First-principles data

chalcopyrite CuInS<sub>2</sub>, external pressure of 4.5 GPa; r²SCAN; average volume per atom 20 A^3/atom [expt.: CuInS2 (I-42d) at ambient pressure: volume 21.04 Å³/atom (diffraction)]
HfZrTiSe6 [P312], +1.5% biaxial strain in the (0001) plane; rev-vdW-DF2; density of states within about 0.2 eV of the Fermi energy 0.159 states/eV per atom; E<sub>strained</sub> − E<sub>unstrained</sub> 3.798 meV atom⁻¹; average in-plane stress (tensile positive) 1.806 GPa
ordered TaRhGa<sub>0.5</sub>Al<sub>0.5</sub> [P-6m2]; GGA-PBEsol; formation energy from the elements -0.6 eV/atom
C<sub>3</sub>Ti<sub>2</sub>Zr [Immm]; r²SCAN; length of lattice vector a 3.161 Å; unit-cell edge length b 4.488 Å; lattice constant c 9.473 Å; theoretical density 5.511 g/cm³; average nearest-neighbour interatomic distance 2.197 Å; shortest Ti–neighbor distance in the first coordination shell 2.175 Å
CdCeZn [P-62m]; MACE-MPA-0 (machine-learned potential); minimum optical phonon frequency ω<sub>min</sub> at the Γ point (imaginary modes negative) 64.46 cm-1
AlAs<sub>3</sub>In<sub>5</sub>Sb<sub>3</sub> [Amm2]; MACE-MPA-0 (machine-learned potential); Hill-averaged shear modulus G<sub>H</sub> 15.02 GPa; VRH Young's modulus 40.52 GPa; ν (Hill average) 0.349; speed of sound (longitudinal, polycrystalline) 3.201 km/s; polycrystalline transverse sound velocity 1.542 km/s; θ<sub>D</sub> from elastic constants 174.0 K
ordered Al<sub>0.5</sub>Ga<sub>0.5</sub>Te [Cm], (001) biaxial strain, ε = -3%; rVV10; theoretical band-gap energy 0.6 eV
CsBrF6 [R-3m]; PBEsol+D3(BJ); formation energy from the elements -1.6 eV/atom
SnGe6Se3Te4 [R3m]; r2SCAN+rVV10; formation energy from the elements -0.1 eV/atom
AlB<sub>5</sub>N<sub>6</sub> [P3m1], (10-10) biaxial strain, ε = -3.6%; GGA-PBEsol; average volume per atom 6 A^3/atom
WAs [Cmcm], -3% biaxial strain in the (001) plane; SCAN; density of states within about 0.4 eV of the Fermi energy 0.571 states/eV per atom
Os4O5 [Cmcm]; vdW-DF-cx (remark: doubtful: it includes the strain energy of another functional's geometry); formation energy from the elements -0.3 eV/atom
CuFe<sub>2</sub>Se<sub>4</sub> [C2/m]; GGA-PBEsol; formation energy from the elements -0.3 eV/atom
Pb2AlTaO6 [P4/mmm], P4/mmm order with 67% unlike pairs; DFT-LDA; theoretical band-gap energy 1.9 eV
Cl<sub>8</sub>Cs<sub>2</sub>Hg<sub>2</sub>Pd [C2/m]; rVV10; minimum optical phonon frequency ω<sub>min</sub> at the Γ point (imaginary modes negative) 23.59 cm-1
F<sub>6</sub>NbSr [Fm-3m]; WC; density of states within about 0.2 eV of the Fermi energy 1.788 states/eV per atom
open-framework Si (Si24) [Cmcm], +3.38% [010]/[100] shear strain; B3PW91; theoretical band-gap energy 1.5 eV [expt.: unstrained Si (Si24, orthorhombic, Cmcm): band gap 1.3 eV (direct, approximate value)]
PdPt<sub>3</sub>Te<sub>8</sub> [R-3m], constrained to the Pt<sub>3</sub>PdSe<sub>8</sub> lattice; r2SCAN+rVV10; density of states within about 0.4 eV of the Fermi energy 0.411 states/eV per atom
Mn<sub>3</sub>Ti<sub>2</sub>W [P4/mmm]; GGA-PBEsol; c<sub>13</sub> 122.0 GPa; c<sub>33</sub> 426.3 GPa; c<sub>44</sub> 70.80 GPa; highest spin moment of any atom 0.480 Bohr magnetons; ν (Hill average) 0.311; speed of sound (longitudinal, polycrystalline) 6.157 km/s
Ag<sub>2</sub>Al<sub>4</sub>PtRh [P4mm]; PBEsol+SOC; density of states within about 0.2 eV of the Fermi energy 0.349 states/eV per atom
CHf<sub>4</sub>N<sub>2</sub> [P1]; r²SCAN; theoretical density 13.20 g/cm³; average nearest-neighbour interatomic distance 2.234 Å
CdNb<sub>5</sub> [Cmmm]; r²SCAN; bulk modulus B 159 GPa
ordered Cs<sub>0.5</sub>Na<sub>0.5</sub>Br [P4/nmm]; HSE12s; theoretical direct band gap 5.295 eV
Ir<sub>7</sub>Zn [Fm-3m]; GGA-PBEsol; formation energy from the elements 0.0 eV/atom